We ran PBE+U on RbCr11O17 (#160) and found that its largest spin moment on one atom is 3.580 μB. We ran PET-MAD-S 1.6 (machine-learned potential) on Ga3AsSb2 (#9) (P1 order) and found that its energy relative to the Imm2 order is -1.444 meV/atom. We ran PBEsol on MgCd2ZnTe4 (#6) and found that its mean electron effective mass is 0.09 m_e. Experiment gives TaSi2 (P6222) a shear modulus of 151 GPa (295 K, resonant ultrasound spectroscopy), a Young's modulus of 359 GPa (295 K, resonant ultrasound spectroscopy) and a Poisson's ratio of 0.1892 (single crystal, resonant ultrasound spectroscopy). We ran PET-OMAD-S (machine-learned potential) on C40 TaSi2 (P6222) and found that its shear modulus (Hill average) is 127.2 GPa, its Young's modulus (Hill average) is 308.6 GPa, its energy relative to the MoSi2 type structure is -92.01 meV/atom, its Poisson's ratio (Hill average) is 0.213, its longitudinal speed of sound in a polycrystal is 6.167 km/s and its transverse speed of sound in a polycrystal is 3.724 km/s. We ran PBE on CdAlS2Cl (P2/m) (on the lattice of CdScS2Cl) (remark: doubtful) and found that its hole mass (harmonic mean over directions) is 1.165 m_e. We ran PBEsol+D3 on KLaSn2O6 (#123) (started as Cm) and found that its calculated band gap is 1.06 eV. When Ag2TaNbO6 (R-3) is calculated with TPSS (remark: doubtful: it includes the strain energy of another functional's geometry), the formation energy is -1.86 eV/atom. When Na2AuAlCl6 (P4/mmm) (on the lattice of Na2TlAlCl6) is calculated with PBEsol, the density of states within about 0.2 eV of the Fermi level is 0.077 states/eV per atom. When LaScO3 (#156) (on the lattice of LaLuO3) is calculated with PBEsol, the mean distance to the nearest neighbour is 2.190 Å and the mean distance from the Sc site to its 4 nearest neighbours is 2.114 Å. We ran PBEsol on Ag4InGe (P-6m2) and found that its density of states within about 0.2 eV of the Fermi level is 0.338 states/eV per atom. When Re3O4 (#166) (at 6 GPa) is calculated with MACE-MPA-0 (machine-learned potential), the volume is 10.2 Å³/atom. Measurements on PbS0.5Se0.5 (alloy, Fm-3m) find a band gap of 0.33 eV (300 K). When ordered PbS0.5Se0.5 (#166) is calculated with HSE06, the calculated smallest direct gap is 0.895 eV. Experiment gives YN (Fm-3m) a smallest direct gap of 1.45 eV (powder, optical absorption edge). We ran r2SCAN+rVV10 on rock-salt YN (#225) and found that its calculated smallest direct gap is 0.965 eV. We ran PBE on ordered Hf0.5Zr1.5Cu (#10) (+1.5% shear strain between [001] and [010]) and found that its mean distance to the nearest neighbour is 2.838 Å, its shortest distance from Cu to its first shell of neighbours is 2.824 Å and its longest distance from Cu to its first shell of neighbours is 3.243 Å. When PtPdGeSi (#11) is calculated with PBE, the density of states within about 0.2 eV of the Fermi level is 0.275 states/eV per atom. When L12 MnPt3 (at 6 GPa) is calculated with SevenNet-l3i5 (machine-learned potential) (remark: without LO-TO splitting), the highest zone-center phonon frequency is 210 cm-1.